NbP (space group I41md), -3% biaxial strain in the (001) plane, other dimensions held by GGA-PBEsol => mean nearest-neighbor separation 2.466 Å, shortest P–neighbor distance in the first coordination shell 2.466 Å, longest center-to-vertex distance in the P coordination polyhedron 2.471 Å
Hf2ZrBa3O9 (space group Cmmm, no. 65) by GGA-PBEsol => calculated smallest direct gap 3.503 eV
TaSbS5 (space group I4mm, no. 107) by GGA-PBE => density ρ 2.933 g/cm3, mean nearest-neighbor separation 2.372 Å, cell length a 6.151 Å, Sb-site bond length averaged over the 5 nearest neighbours 2.927 Å
RhCu2 (space group I4/mmm) by PET-OMat-S (machine-learned potential) => formation enthalpy 0.1 eV per atom
PbCa2BaO (space group P4/mmm, no. 123) by GGA-PBE => mean atomic volume 27 Å³/atom
ordered Hf0.5Ti0.5O2 (space group Pmn21, no. 31), at 5 GPa by r²SCAN => calculated bandgap energy 2.5 eV; vs expt.: Hf0.5Ti0.5O2 (orthorhombic, Pbcn): optical gap 3.42 eV (film, as deposited, indirect allowed transition, XPS Hf:Ti 0.48:0.52, optical absorption)
Ru3Si2 (space group P-6m2, no. 187) by LDA => density of states within about 0.2 eV of the Fermi energy 0.992 states/eV per atom
ordered W0.5Mo0.5N (space group P63/mmc, no. 194), +3% uniaxial strain along [1-100] by GGA-PBEsol => cell length a 2.887 Å, c-axis lattice parameter 11.34 Å, density ρ 12.73 g/cm3, mean nearest-neighbor separation 2.158 Å, shortest W–neighbor distance in the first coordination shell 2.197 Å, longest center-to-vertex distance in the W coordination polyhedron 2.204 Å
ordered Ba0.5Ca0.5TiO3 (space group Pmm2, no. 25), +3% uniaxial strain along [010] by HSE03 => calculated smallest direct gap 3.350 eV
RuSi2 (space group Fm-3m, no. 225) by RPBE => density of states within about 0.2 eV of the Fermi energy 0.789 states/eV per atom, ⟨vF⟩ 5.363 10⁵ m/s
ZnNa2Br4 (space group Pnma, no. 62), -0.8% biaxial strain in the (001) plane by PET-OMat-S (machine-learned potential) => strain-induced change in total energy 0.267 meV atom⁻¹, average in-plane normal stress (+ tensile, − compressive) -0.173 GPa
NiSb (space group Fm-3m) by LAK => calculated bandgap energy 0.0 eV
HfSiO4 (space group I-4m2, no. 119) by SevenNet-l3i5 (machine-learned potential) (remark: without LO-TO splitting) => maximum zone-center phonon frequency (no LO-TO splitting) 776 1/cm; vs expt.: HfSiO4 (I41/amd): highest zone-centre phonon 1022 cm⁻¹ (powder, Raman spectroscopy)
rock-salt NbC (space group Fm-3m, no. 225), at 4.5 GPa by GGA-PBEsol (remark: without LO-TO splitting) => maximum zone-center phonon frequency (no LO-TO splitting) 557 1/cm; vs expt.: NbC (Fm-3m) at ambient pressure: zone-centre TO phonon 17 THz, or 567 cm⁻¹ (zone-centre optical mode, TO and LO not distinguished)
MoTiN2 (space group Pmm2, no. 25) by SevenNet-l3i5 (machine-learned potential) => modulus of rigidity (Hill average) 104.8 GPa, Young's modulus (Voigt–Reuss–Hill average) 277.1 GPa, Poisson's ratio (Voigt–Reuss–Hill average) 0.322, polycrystalline longitudinal sound velocity 7.561 km s⁻¹, transverse sound velocity vt of the polycrystalline aggregate 3.873 km s⁻¹, Debye characteristic temperature from elastic data 595.3 K
ordered InP0.25As0.75 (space group R3m, no. 160), -1.2% uniaxial strain along [11-20] by MACE-MPA-0 (machine-learned potential) => strain-induced change in total energy 0.818 meV atom⁻¹, axial stress under uniaxial loading (tensile positive) -0.756 GPa
ordered W0.5Mo0.5O3 (space group Amm2, no. 38) by GGA-PBE => me* 0.48 m_0
PbZn4Se5 (space group I4/mmm), on the lattice of PbSn4Se5 by GGA-PBEsol (remark: doubtful) => density of states within about 0.2 eV of the Fermi energy 0.251 states/eV per atom
Ni2CuInBi (space group P3m1) by GGA-PBE => density of states within about 0.2 eV of the Fermi energy 0.368 states/eV per atom
LuS (space group F-43m, no. 216) by GGA-PBE => density of states within about 0.2 eV of the Fermi energy 0.507 states/eV per atom, ⟨vF⟩ 5.885 10⁵ m/s, modulus of rigidity (Hill average) 13.83 GPa, Young's modulus (Voigt–Reuss–Hill average) 38.80 GPa, energy difference ΔE vs. the rock salt (B1) structure 376.4 meV atom⁻¹
Sn2Y (space group Fd-3m, no. 227) by GGA-PBE => density of states within about 0.2 eV of the Fermi energy 0.892 states/eV per atom
ordered CdS0.4Se0.4Te0.2 (space group I-4m2, no. 119), -3% uniaxial strain along [001] by GGA-PBEsol => orientationally averaged effective hole mass (harmonic average) 0.181 m_0, strain-induced change in total energy 1.774 meV atom⁻¹, axial stress under uniaxial loading (tensile positive) -0.649 GPa
Cu5Pb2O6 (space group P-31m) by SevenNet-0 (machine-learned potential) => wavenumber of the lowest-lying optical phonon at the Brillouin zone centre (negative if imaginary) 43.52 1/cm
Ti3WO8 (space group P2/m, no. 10), at 2.5 GPa by PET-MAD-S 1.6 (machine-learned potential) => mean atomic volume 11 Å³/atom